tetragonal ordered ZnS<sub>0.5</sub>Se<sub>0.25</sub>Te<sub>0.25</sub> (space group I-4) by PET-MAD-S 1.6 (machine-learned potential) => volume 22 Å³ per atom
corundum-type indium(III) oxide, +0.75% (11-20) biaxial strain by LDA => volume 13 Å³ per atom [lab value: unstrained In2O3 (R-3c): volume = 12.61 Å³/atom (diffraction)]
tetragonal Al2 Ga1 Si1 Sr1 (space group I4mm) by HSE06 => volume 21 Å³ per atom
orthorhombic Hg2 Pb1 Te4 Zn1 (space group Pmm2) by r2SCAN => volume 36 Å³ per atom
tetragonal Au1 Mn3 N1 (space group P-4m2) by MACE-MPA-0 (machine-learned potential) (remark: doubtful) => volume 13 Å³ per atom
rhombohedral Ge1 Mg2 O6 Ti1 (space group R3) by PBEsol => volume 10 Å³ per atom
ZrSe2 (space group R-3m) by r²SCAN+D3(BJ)-ATM => volume 26 Å³ per atom
orthorhombic Cs1 F5 Ga1 Rb1 (space group Pmmm) by r²SCAN+D4 => volume 20 Å³ per atom
rhombohedral Ca1 S2 Sc1 (space group R-3m) by OFR2 => volume 19 Å³ per atom
monoclinic Cd5 Mg1 Te7 Zn1 (space group Cm) by r2SCAN => volume 34 Å³ per atom
orthorhombic Ba1 Cd1 Ge2 Mg1 (space group F222) by PET-OMat-S (machine-learned potential) => volume 26 Å³ per atom
rhombohedral Ge1 I3 Tl1 (space group R-3) by PET-OMat-S (machine-learned potential) => volume 44 Å³ per atom
Re4S4Te3Se (space group R3m), +1% biaxial strain in the (0001) plane by HSE06 => volume 21 Å³ per atom
calcium carbide-III by PBEsol => volume 16 Å³ per atom [lab value: CaC2 (P-1): volume = 16.32 Å³/atom (diffraction)]
orthorhombic Al2 Ga1 N3 (space group Imm2) by HSEsol => volume 11 Å³ per atom
tetragonal In3 P2 Sb1 (space group P-4m2) by HSE06 => volume 29 Å³ per atom
cubic Ru1 W3 (space group Pm-3n) by OFR2 => volume 15 Å³ per atom
Sc2NS (space group R-3m) by LDA => volume 14 Å³ per atom
monoclinic Au1 Ba2 In3 (space group Cm), +3% (001) biaxial strain by PBEsol => volume 31 Å³ per atom
rhombohedral Ga1 Ru1 Sr2 (space group R3m), +0.75% (0001) biaxial strain by r2SCAN => volume 33 Å³ per atom
cubic tin monoxide (space group Fm-3m) by PBEsol => volume 16 Å³ per atom [lab value: SnO (P4/nmm): volume = 17.48 Å³/atom (diffraction)]
orthorhombic C1 Si4 Sn1 (space group Imm2), pressure: 4 GPa by r2SCAN => volume 18 Å³ per atom
rhombohedral Fe1 Na1 S3 (space group R-3) by vdW-DF3-opt1 => volume 18 Å³ per atom
Fe2MnPd (space group Cmmm) by r2SCAN (remark: not the ground state; doubtful) => volume 14 Å³ per atom
Rb2Ra2S3 (space group C2/m) by PBEsol => volume 42 Å³ per atom
SrAg2SiS4 (space group I222) by optB88-vdW => volume 22 Å³ per atom
hexagonal Cu1 Ge1 Lu1 (space group P6<sub>3</sub>mc) by r²SCAN+SOC => volume 18 Å³ per atom
monoclinic BTO (space group P2<sub>1</sub>/m) by r2SCAN => volume 18 Å³ per atom [lab value: BaTiO3 (R3m): volume = 12.84 Å³/atom (diffraction)]
cubic lithium chloride (space group F-43m) by HSE06 => volume 21 Å³ per atom [lab value: LiCl (Fm-3m): volume = 17.00 Å³/atom (diffraction)]
skippenite (Bi2Se2Te) (space group R-3m) by rVV10 => volume 32 Å³ per atom [lab value: volume = 29.43 Å³/atom (diffraction)]
tetragonal Ag3 Au4 Cu1 Sc4 (space group I4mm) by HISS => volume 18 Å³ per atom
tetragonal Nb3 Pd2 (space group I4/mmm) by HSE06 => volume 16 Å³ per atom